Calculated properties

MgZrN<sub>2</sub> [P3m1] by r²SCAN => E<sub>f</sub> -1.51 eV per atom
NiPtSn<sub>2</sub> [P-3m1] by r²SCAN => E<sub>f</sub> -0.43 eV per atom
cadmium(II) chloride (CdCl<sub>2</sub>) [C2/m] by r2SCAN+D4 => E<sub>f</sub> -1.39 eV per atom; vs experimental value: CdCl2 (C19, R-3m): formation enthalpy = -391.5 kJ/mol (298.15 K)
Cs<sub>3</sub>Sn<sub>2</sub>Br<sub>9</sub> [P3m1] by r2SCAN+rVV10 => E<sub>f</sub> -1.42 eV per atom
Si3O5Br2 [I-4] by r²SCAN => E<sub>f</sub> -2.45 eV per atom
Th3AsO5 [C2/m] by r2SCAN+rVV10 => E<sub>f</sub> -3.73 eV per atom
Ce<sub>2</sub>N<sub>3</sub>H [P3m1], non-spin-polarized by r2SCAN+rVV10 => E<sub>f</sub> -1.31 eV per atom
Cu<sub>5</sub>Hg<sub>2</sub>Ga<sub>5</sub>Cl<sub>24</sub> [P2] by r²SCAN => E<sub>f</sub> -1.01 eV per atom
CsPb<sub>2</sub>Cl<sub>9</sub> [P6<sub>3</sub>/mmc] by r2SCAN+rVV10 => E<sub>f</sub> -1.12 eV per atom
Hf<sub>2</sub>NbMo<sub>2</sub>C<sub>4</sub> [C2/m] by GGA-PBEsol => E<sub>f</sub> -0.64 eV per atom
Hf2Cu2In [P4/mbm] by r²SCAN => E<sub>f</sub> -0.27 eV per atom
RhZnGa [Pnma] by r²SCAN => E<sub>f</sub> -0.51 eV per atom
BaLa<sub>4</sub>Y<sub>5</sub> [P-6m2] by GGA-PBE => E<sub>f</sub> 0.04 eV per atom
LiMoN2 [R3m] by r2SCAN+rVV10 => E<sub>f</sub> -0.67 eV per atom; vs experimental value: LiMoN2 (R3): formation enthalpy = -390 kJ/mol (high-temperature calorimetry)
dirhodium phosphide (Rh<sub>2</sub>P) [Fm-3m] by r²SCAN => E<sub>f</sub> -0.84 eV per atom
strontium thioaluminate (SrAl<sub>2</sub>S<sub>4</sub>) [P2<sub>1</sub>/c] by r²SCAN => E<sub>f</sub> -1.63 eV per atom
CsCuZnS<sub>2</sub> [I-4m2] by r2SCAN+rVV10 => E<sub>f</sub> -0.94 eV per atom
potassium metaantimonate (KSbO<sub>3</sub>) [R-3] by r²SCAN => E<sub>f</sub> -1.78 eV per atom
Sr<sub>2</sub>AlSbO<sub>6</sub> [Fm-3m] by r2SCAN+rVV10 => E<sub>f</sub> -2.87 eV per atom
ZnS [P42/mnm] by r2SCAN+rVV10 => E<sub>f</sub> -0.92 eV per atom; vs experimental value: ZnS (zinc blende, F-43m): formation enthalpy = -203 kJ/mol (298 K)
ThNiAl [P-62m] by r²SCAN => E<sub>f</sub> -0.60 eV per atom
Pt<sub>5</sub>CdAs [P4/mmm] by r²SCAN => E<sub>f</sub> -0.30 eV per atom
antiperovskite Ce<sub>3</sub>InN by GGA-PBE => E<sub>f</sub> -0.82 eV per atom
SrCa(O2)2 [C2] by r²SCAN => E<sub>f</sub> -2.12 eV per atom